DFT results

| crystal | symmetry | system | experiment | theory | remark | result |
|---|---|---|---|---|---|---|
| Mg₄Ag₄Bi₃Sb | I4mm, tetragonal | - | - | DFT (PBEsol) | - | lattice constant a 6.338 Å; lattice constant c 13.59 Å; density 7.770 g/cm³; mean distance to the nearest neighbour 2.922 Å |
| Mg2SnSiN4 | I-42m | +1% uniaxial strain along [001] | - | HSE06 hybrid DFT | - | lattice constant a 4.484 Å; lattice constant c 9.575 Å; density 4.337 g/cm³; mean distance to the nearest neighbour 1.880 Å; shortest distance from N to its first shell of neighbours 1.765 Å; longest distance from N to its first shell of neighbours 1.765 Å |
| ordered Mg₀.₅Zn₀.₅Co₂S₄ | F4̄3m, cubic | ε_biax = -3% in the (111) plane | - | HSE06 hybrid DFT | - | lattice constant a 9.537 Å; density 4.463 g/cm³; mean distance to the nearest neighbour 2.247 Å; shortest distance from S to its first shell of neighbours 2.213 Å; longest distance from S to its first shell of neighbours 2.354 Å; strain normal to the (111) plane 2.082 % |
| CaLaZn | I4mm, tetragonal | - | - | r2SCAN meta-GGA | - | lattice constant a 3.666 Å; lattice constant c 13.70 Å; density 4.410 g/cm³; mean distance to the nearest neighbour 3.172 Å; shortest distance from Zn to its first shell of neighbours 3.168 Å; longest distance from Zn to its first shell of neighbours 3.178 Å |
| C₄H₂₀Cl₆Ir₂O₆ | P1̄, triclinic | ε_biax = +1.6% in the (001) plane | C4H20Cl6Ir2O6 (P-1): a = 7.144, b = 7.488, c = 8.636 Å (single crystal, 100 K, single-crystal X-ray diffraction, on the paper's own axes) | r2SCAN+D3(BJ) | - | lattice constant a 7.213 Å; lattice constant b 7.501 Å; lattice constant c 8.432 Å; density 2.989 g/cm³; mean distance to the nearest neighbour 1.289 Å; shortest distance from H to its first shell of neighbours 0.978 Å |
| C₉H₉ClN₂O₂ | P1̄, triclinic | ε_biax = +1.6% in the (001) plane | C9H9ClN2O2 (P-1): a = 7.162, b = 7.417, c = 9.469 Å (298 K, X-ray diffraction, on the paper's own axes) | r2SCAN+D3(BJ) | - | lattice constant a 7.064 Å; lattice constant b 7.396 Å; lattice constant c 9.181 Å; density 1.571 g/cm³; mean distance to the nearest neighbour 1.197 Å; shortest distance from Cl to its first shell of neighbours 1.747 Å |
| Mn3P | Cmcm | -2.4% uniaxial strain along [010] | unstrained Mn3P (I-4): density = 6.7 g/cm³ | DFT (PBEsol) | - | lattice constant a 3.477 Å; lattice constant b 14.47 Å; lattice constant c 3.483 Å; density 7.420 g/cm³; mean distance to the nearest neighbour 2.236 Å; shortest distance from Mn to its first shell of neighbours 2.185 Å |
| BaCo₂Ge | P6₃/mmc, hexagonal | - | - | DFT (PBEsol) | - | lattice constant a 4.123 Å; lattice constant c 11.10 Å; density 6.661 g/cm³; mean distance to the nearest neighbour 2.529 Å; shortest distance from Co to its first shell of neighbours 2.387 Å; longest distance from Co to its first shell of neighbours 2.407 Å |
| Ta9Nb2 | C2/m | - | - | r2SCAN meta-GGA | - | lattice constant a 15.53 Å; lattice constant b 4.669 Å; lattice constant c 5.491 Å; density 15.13 g/cm³; mean distance to the nearest neighbour 2.848 Å; β of the conventional cell 90.15 ° |
| NaMgSb | P4/nmm | +2% uniaxial strain along [110] | unstrained NaMgSb (P4/nmm): a = 4.653, c = 7.64 Å (diffraction) | DFT (PBEsol) | - | lattice constant a 4.637 Å; lattice constant c 7.599 Å; density 3.438 g/cm³; mean distance to the nearest neighbour 2.981 Å; shortest distance from Na to its first shell of neighbours 3.161 Å; longest distance from Na to its first shell of neighbours 3.975 Å |
| EuAgTeF | P4/nmm, tetragonal | - | - | DFT (PBEsol) | - | lattice constant a 4.216 Å; lattice constant c 9.463 Å; density 8.024 g/cm³; mean distance to the nearest neighbour 2.683 Å |
| LaY5Sc2O12 | P1 | at 6 GPa | - | r2SCAN meta-GGA | - | lattice constant a 6.524 Å; lattice constant b 6.523 Å; lattice constant c 6.589 Å; density 5.137 g/cm³; mean distance to the nearest neighbour 2.138 Å; shortest distance from Y to its first shell of neighbours 2.188 Å |
| C₁₀H₁₂N₂ | Cc, monoclinic | at a pressure of 0.5 GPa | C10H12N2 (Cc): a = 5.113, b = 16.402, c = 10.171 Å (single crystal, 100 K, single-crystal X-ray diffraction, on the paper's own axes) | r2SCAN+D3(BJ) | - | lattice constant a 4.899 Å; lattice constant b 16.38 Å; lattice constant c 9.942 Å; density 1.340 g/cm³; mean distance to the nearest neighbour 1.127 Å; shortest distance from H to its first shell of neighbours 1.034 Å |
| C₁₀F₈ | P2₁/c, monoclinic | - | - | r2SCAN+D3(BJ) | doubtful: the cell may not be fully relaxed | lattice constant a 9.130 Å; lattice constant b 6.081 Å; β of the conventional cell 116.7 ° |
| AuCu₃Sn₄ | P3̄m1, trigonal | uniaxial [112̄0] strain of -1% | - | r2SCAN meta-GGA | - | lattice constant a 4.208 Å; lattice constant c 10.31 Å; density 9.132 g/cm³; mean distance to the nearest neighbour 2.619 Å; shortest distance from Sn to its first shell of neighbours 2.698 Å; longest distance from Sn to its first shell of neighbours 2.834 Å |
| zircon-type LuVO4 | I41/amd | +0.5% uniaxial strain along [110] | LuVO4 (zircon-type, I41/amd): density = 6.266 g/cm³ (single crystal, 296 K, X-ray density, single-crystal X-ray diffraction); unstrained LuVO4 (I41/amd): a = 7.027, c = 6.231 Å (295 K, powder XRD) | r2SCAN meta-GGA | - | lattice constant a 7.038 Å; lattice constant c 6.227 Å; density 6.242 g/cm³; mean distance to the nearest neighbour 1.801 Å; shortest distance from V to its first shell of neighbours 1.711 Å; longest distance from V to its first shell of neighbours 1.711 Å |
| rhombohedral Ba₂BiTaO₆ | - | at a pressure of 6 GPa | - | HSE06 hybrid DFT | - | lattice constant a 6.011 Å; lattice constant c 14.44 Å; density 8.387 g/cm³; mean distance to the nearest neighbour 2.147 Å; shortest distance from O to its first shell of neighbours 1.978 Å; longest distance from O to its first shell of neighbours 1.978 Å |
| ordered Ge₀.₅Sn₀.₅Ta₂C₂ | I4̄, tetragonal | - | - | r2SCAN meta-GGA | - | lattice constant a 7.941 Å; lattice constant c 5.115 Å; density 9.918 g/cm³; mean distance to the nearest neighbour 2.127 Å |
| BaMg2P2O8 | P-3 | -1% biaxial strain in the (0001) plane | - | HSE06 hybrid DFT | - | lattice constant a 5.280 Å; lattice constant c 8.167 Å; density 3.166 g/cm³; mean distance to the nearest neighbour 1.676 Å; shortest distance from O to its first shell of neighbours 1.505 Å; longest distance from O to its first shell of neighbours 1.540 Å |
| C₂H₈N₄O₃ | P2₁/c, monoclinic | at a pressure of 1 GPa | - | r2SCAN+D3(BJ) | - | lattice constant a 8.786 Å; lattice constant b 4.853 Å; lattice constant c 12.68 Å; density 1.673 g/cm³; mean distance to the nearest neighbour 1.074 Å; shortest distance from H to its first shell of neighbours 0.979 Å |
| Al₆Si₅ | R3̄c, rhombohedral | uniaxial [0001] strain of -1% | - | HSE06 hybrid DFT | - | lattice constant a 11.29 Å; lattice constant c 11.35 Å; density 2.402 g/cm³; mean distance to the nearest neighbour 2.450 Å; shortest distance from Si to its first shell of neighbours 2.362 Å; longest distance from Si to its first shell of neighbours 2.589 Å |
| MnFe₈Pt₂Pd | Amm2, orthorhombic | - | - | r2SCAN meta-GGA | not the ground state | lattice constant a 3.959 Å; lattice constant b 5.199 Å; lattice constant c 15.53 Å; density 10.37 g/cm³; mean distance to the nearest neighbour 2.558 Å |
| K₂SiAsP | Ima2, orthorhombic | uniaxial [001] strain of -2.4% | - | HSE06 hybrid DFT | - | lattice constant a 6.247 Å; lattice constant b 13.27 Å; lattice constant c 6.811 Å; density 2.497 g/cm³; mean distance to the nearest neighbour 2.729 Å; shortest distance from As to its first shell of neighbours 2.371 Å |
| SrBiO3 | P21/c | -1.5% biaxial strain in the (010) plane | SrBiO3 (P21/c): a = 5.948 Å (diffraction refinement in P21/n, on the paper's own axes) | r2SCAN meta-GGA | - | lattice constant a 5.868 Å; lattice constant b 6.218 Å; lattice constant c 10.22 Å; density 7.484 g/cm³; mean distance to the nearest neighbour 2.212 Å; shortest distance from Bi to its first shell of neighbours 2.112 Å |
| ordered CuGa₀.₅Al₀.₅O₂ | P3̄m1, trigonal | ε_biax = +1.6% in the (0001) plane | - | r2SCAN meta-GGA | - | lattice constant a 2.954 Å; lattice constant c 11.34 Å; density 5.578 g/cm³; mean distance to the nearest neighbour 1.885 Å; shortest distance from Ga to its first shell of neighbours 1.986 Å; longest distance from Ga to its first shell of neighbours 1.986 Å |
| Nb₃Cr₃C₂N₄ | P3m1, trigonal | - | - | r2SCAN meta-GGA | - | lattice constant a 3.059 Å; lattice constant c 14.80 Å; density 7.126 g/cm³; mean distance to the nearest neighbour 2.113 Å |
| C₇H₉N | C2/c, monoclinic | at a pressure of 6 GPa | - | HSE06+D3 | - | lattice constant a 11.65 Å; lattice constant b 5.845 Å; lattice constant c 8.459 Å; density 1.516 g/cm³; mean distance to the nearest neighbour 1.133 Å; shortest distance from N to its first shell of neighbours 1.325 Å |
| C₂H₆Se₆ | P2₁/c, monoclinic | at a pressure of 4 GPa | - | r2SCAN+D3(BJ) | - | lattice constant a 7.652 Å; lattice constant b 3.796 Å; lattice constant c 14.44 Å; density 4.145 g/cm³; mean distance to the nearest neighbour 1.532 Å; shortest distance from C to its first shell of neighbours 1.433 Å |
| TaNb₂Co₂Al₇ | Cm, monoclinic | uniaxial [010] strain of -0.75% | - | r2SCAN meta-GGA | - | lattice constant a 13.49 Å; lattice constant b 5.365 Å; lattice constant c 4.906 Å; density 6.311 g/cm³; mean distance to the nearest neighbour 2.633 Å; shortest distance from Ta to its first shell of neighbours 2.659 Å |
| MnZnS₂ | P3m1, trigonal | moments aligned ferromagnetically | - | r2SCAN meta-GGA | - | lattice constant a 3.885 Å; lattice constant c 6.393 Å; density 3.664 g/cm³; mean distance to the nearest neighbour 2.361 Å |
| Ba₄Hf₃O₁₀ | I4/mmm, tetragonal | - | - | HSE06 hybrid DFT | - | lattice constant a 4.156 Å; lattice constant c 30.04 Å; density 7.967 g/cm³; mean distance to the nearest neighbour 2.243 Å; shortest distance from O to its first shell of neighbours 2.063 Å; longest distance from O to its first shell of neighbours 2.105 Å |
| Co₂N | P4₂/mnm, tetragonal | - | Co2N (Pnnm): density = 7.66 g/cm³ (X-ray density) | r2SCAN meta-GGA | - | lattice constant a 4.404 Å; lattice constant c 2.799 Å; density 8.066 g/cm³; mean distance to the nearest neighbour 1.858 Å |